compound & symmetry & system & theory & remark & result & measured \\
\hline
C & Fd-3m & at 20 GPa & PET-OMAD-S (machine-learned potential) & - & mean lattice thermal conductivity at 300 K 2390 W/(m K); mean lattice thermal conductivity at 300 K with a single isotope of each element 3104 W/(m K) & C (diamond, Fd-3m) at ambient pressure: thermal conductivity = 2000 W/(m K) (293 K) \\
cristobalite-type BAsO4 & I-4 & under 2.5 GPa pressure & PET-OMat-S (machine-learned potential) & - & mean lattice thermal conductivity at 300 K 45.42 W/(m K); lattice thermal conductivity across the c axis at 300 K 46.40 W/(m K); lattice thermal conductivity along the c axis at 300 K 43.45 W/(m K); mean lattice thermal conductivity at 300 K with a single isotope of each element 45.57 W/(m K) & - \\
Al3P2N & Cmc2_1 & - & PET-OMat-S (machine-learned potential) & - & mean lattice thermal conductivity at 300 K 50.55 W/(m K); mean lattice thermal conductivity at 300 K with a single isotope of each element 50.55 W/(m K) & - \\
MgPbSe2 & R-3m & - & PET-MAD-S 1.6 (machine-learned potential) & - & mean lattice thermal conductivity at 300 K 1.545 W/(m K); lattice thermal conductivity across the c axis at 300 K 1.462 W/(m K); lattice thermal conductivity along the c axis at 300 K 1.709 W/(m K); mean lattice thermal conductivity at 300 K with a single isotope of each element 1.553 W/(m K) & - \\
ordered Mg0.5Zn0.5Te & P-4m2 & -0.5% isotropic strain within the (001) plane & PET-OMAD-S (machine-learned potential) & - & mean lattice thermal conductivity at 300 K 10.62 W/(m K); lattice thermal conductivity across the c axis at 300 K 11.41 W/(m K); lattice thermal conductivity along the c axis at 300 K 9.015 W/(m K); mean lattice thermal conductivity at 300 K with a single isotope of each element 10.98 W/(m K) & - \\
K2PdC2 & P-3m1 & +1% uniaxial strain along [0001] & PBEsol & doubtful & mean lattice thermal conductivity at 300 K 7.259 W/(m K); lattice thermal conductivity along the c axis at 300 K 17.79 W/(m K); mean lattice thermal conductivity at 300 K with a single isotope of each element 7.431 W/(m K) & - \\
ilmenite-type MgSnO3 & - & - & PET-OMat-S (machine-learned potential) & - & mean lattice thermal conductivity at 300 K 9.977 W/(m K); lattice thermal conductivity across the c axis at 300 K 10.41 W/(m K); lattice thermal conductivity along the c axis at 300 K 9.103 W/(m K); mean lattice thermal conductivity at 300 K with a single isotope of each element 10.19 W/(m K) & MgSnO3 (phase not stated): thermal conductivity = 0.0808 W/(cm K) (321.7 K, bulk density 5.18 g/cm3, water absorption 0.26%), thermal conductivity = 0.0761 W/(cm K), or 7.61 W/(m K) (317.3 K, bulk density 5.18 g/cm3, water absorption 0.26%) \\
zincblende GaP & F-43m & +1.6% isotropic strain within the (001) plane & PBEsol & - & mean lattice thermal conductivity at 300 K 94.54 W/(m K); lattice thermal conductivity across the c axis at 300 K 96.29 W/(m K); lattice thermal conductivity along the c axis at 300 K 91.05 W/(m K); mean lattice thermal conductivity at 300 K with a single isotope of each element 104.0 W/(m K) & unstrained GaP (F-43m): thermal conductivity = 110 W/(m K) (300 K), thermal conductivity = 100 W/(m K) (300 K); unstrained GaP (cubic, F-43m): thermal conductivity = 75.2 W/(m K) (298 K) \\
cubic BP & - & -1.2% isotropic strain within the (001) plane & PET-OMat-S (machine-learned potential) & - & mean lattice thermal conductivity at 300 K 464.0 W/(m K); lattice thermal conductivity across the c axis at 300 K 462.8 W/(m K); lattice thermal conductivity along the c axis at 300 K 466.5 W/(m K); mean lattice thermal conductivity at 300 K with a single isotope of each element 521.5 W/(m K) & unstrained BP (F-43m): thermal conductivity = 490 W/(m K), thermal conductivity = 490 W/(m K) (295 K, time-domain thermoreflectance); unstrained BP (zincblende, F-43m): thermal conductivity = 4.6 W/(cm K) \\
Ruddlesden-Popper Ba2SnO4 & I4/mmm & at 1.5 GPa & PET-MAD-S 1.6 (machine-learned potential) & - & mean lattice thermal conductivity at 300 K 6.956 W/(m K); lattice thermal conductivity across the c axis at 300 K 7.658 W/(m K); lattice thermal conductivity along the c axis at 300 K 5.553 W/(m K); mean lattice thermal conductivity at 300 K with a single isotope of each element 7.008 W/(m K) & - \\
zinc-blende ZnS & F-43m & -1.5% uniaxial strain along [001] & PET-OMat-S (machine-learned potential) & - & mean lattice thermal conductivity at 300 K 35.64 W/(m K); lattice thermal conductivity across the c axis at 300 K 34.92 W/(m K); lattice thermal conductivity along the c axis at 300 K 37.08 W/(m K); mean lattice thermal conductivity at 300 K with a single isotope of each element 40.00 W/(m K) & unstrained ZnS (F-43m): thermal conductivity = 27 W/(m K) (m-ZnS grade); unstrained ZnS (zincblende, F-43m): thermal conductivity = 26.5 W/(m K) (273 K), thermal conductivity = 0.26 W/(cm K) (300 K) \\
half-Heusler YNiSb & - & under 4.5 GPa pressure & PET-OMat-S (machine-learned potential) & - & mean lattice thermal conductivity at 300 K 10.68 W/(m K); mean lattice thermal conductivity at 300 K with a single isotope of each element 11.01 W/(m K) & YNiSb (F-43m) at ambient pressure: thermal conductivity = 2.3 W/(m K) (300 K, lattice part) \\